First-principles data

LDA run on TiS [P-6m2] (remark: without LO-TO splitting) finished: highest zone-center phonon = 397 cm-1
PBEsol run on AuIn2 [Fm-3m], +1% uniaxial strain along [001] finished: density of states within about 0.2 eV of the Fermi level = 0.343 states/eV per atom, mean Fermi velocity = 11.53 10⁵ m/s, Drude plasma energy (mean over directions) = 7.371 eV, Drude plasma energy (in the basal plane) = 7.329 eV, Drude plasma energy (along c) = 7.455 eV, resistivity times mean free path, ρλ (mean over directions) = 11.21 10⁻¹⁶ Ω m²
MACE-MPA-0 (machine-learned potential) run on Ga2Ge [I4/mcm] (remark: without LO-TO splitting) finished: highest zone-center phonon = 144 cm-1
PBEsol run on rutile SnO2, at 3 GPa finished: elastic constant C13 = 156.1 GPa, elastic constant C33 = 420.6 GPa, elastic constant C44 = 91.18 GPa, Poisson's ratio (Hill average) = 0.315 [experiment: SnO2 (P42/mnm) at ambient pressure: C13 156 GPa (single crystal, ultrasonic pulse superposition), C33 449.6 GPa (single crystal), Poisson's ratio 0.29 (single crystal, Voigt-Reuss-Hill average of ultrasonic elastic constants); SnO2 (cassiterite (rutile structure), P42/mnm) at ambient pressure: C44 103.1 GPa (298 K)]
AM05 run on ZrSiC2 [R3m] finished: calculated band gap = 0.00 eV
PET-OMAD-S (machine-learned potential) run on ordered In0.25Ga0.75As [P-4m2] (remark: without LO-TO splitting) finished: highest zone-center phonon = 256 cm-1
r2SCAN run on Heusler InNi2Mg finished: volume = 14.3 Å³/atom
PET-OMAD-S (machine-learned potential) run on Al2MgO4 spinel, -1% uniaxial strain along [001] finished: volume = 9.5 Å³/atom [experiment: unstrained Al2MgO4 (Fd-3m): volume 9.87 Å³/atom (diffraction)]
PBEsol run on hcp Ag [P63/mmc] finished: elastic constant C33 = 191.1 GPa, elastic constant C44 = 28.27 GPa, Poisson's ratio (Hill average) = 0.363, longitudinal speed of sound in a polycrystal = 3.937 km/s, transverse speed of sound in a polycrystal = 1.827 km/s, elastic Debye temperature = 239.9 K [experiment: Ag (Fm-3m): Poisson's ratio 0.364 (296 K, annealed, >99.9% purity), longitudinal speed of sound 3660 m/s, or 3.66 km/s, transverse speed of sound 1590 m/s (from measured elastic properties); Ag (fcc, Fm-3m): Debye temperature 215 K (298 K)]
PBEsol run on cubic TaKO3, at 20 GPa (remark: doubtful) finished: hole mass (harmonic mean over directions) = 1.355 m_e
LDA run on vacancy-ordered double perovskite SnCs2Cl6, +0.5% biaxial strain in the (001) plane finished: calculated smallest direct gap = 2.468 eV [experiment: unstrained SnCs2Cl6 (Fm-3m): optical gap 4.89 eV (powder, diffuse reflectance)]
LDA run on Al3RuNi2 [P-3m1] finished: volume = 11.9 Å³/atom
optB88-vdW run on VNbC2 [P-6m2] finished: formation energy = -0.42 eV/atom
PBEsol run on L10 CuNi [P4/mmm] finished: bulk modulus = 197 GPa
r2SCAN run on Al2InPAs2 [I-4m2] finished: calculated band gap = 1.70 eV
optB86b-vdW run on ZnTe, -3.6% biaxial strain in the (001) plane, other dimensions held finished: electron effective mass = 0.09 m_e [experiment: unstrained ZnTe (F-43m): electron mass 0.13 m_e]
PBEsol run on delafossite AgInO2 [R-3m], at 16 GPa finished: volume = 13.1 Å³/atom [experiment: AgInO2 (R-3m) at ambient pressure: volume 14.63 Å³/atom (diffraction)]
PET-MAD-S 1.6 (machine-learned potential) run on L12 ScAl3 [Pm-3m], at 5 GPa finished: lowest optical phonon at the zone centre (negative if imaginary) = 272.6 cm⁻¹
r2SCAN run on PtCuIrRu [P4mm] finished: formation energy = -0.04 eV/atom
r2SCAN run on Ta2W3 [R-3m] finished: formation energy = -0.12 eV/atom
PET-OMat-S (machine-learned potential) run on ordered Ta0.5Nb0.5N [Pmm2] (remark: without LO-TO splitting) finished: highest zone-center phonon = 569 cm-1
MEAM (force field) run on TiN, +1.2% uniaxial strain along [001] finished: volume = 9.6 Å³/atom [experiment: unstrained TiN (Fm-3m): volume 9.51 Å³/atom (diffraction)]
PBEsol run on zinc-blende AlP [F-43m], -1% uniaxial strain along [001] finished: hole mass (harmonic mean over directions) = 0.346 m_e, energy relative to the unstrained cell = 0.535 meV/atom, uniaxial stress, positive in tension = -0.805 GPa
LDA run on calcite-type ScBO3 [R-3c] finished: volume = 9.7 Å³/atom [experiment: volume 9.93 Å³/atom (diffraction)]